{"formula": "LaMg2RuO6", "sg": "C2/m", "xc": "r2SCAN+rVV10", "mean atomic volume [Å3/atom]": 13.2}
{"formula": "4H-zinc sulphide", "measured": "volume 19.81 Å³/atom (4-layer polytype, diffraction)", "xc": "DFT (r2SCAN)", "mean atomic volume [Å3/atom]": 19.6}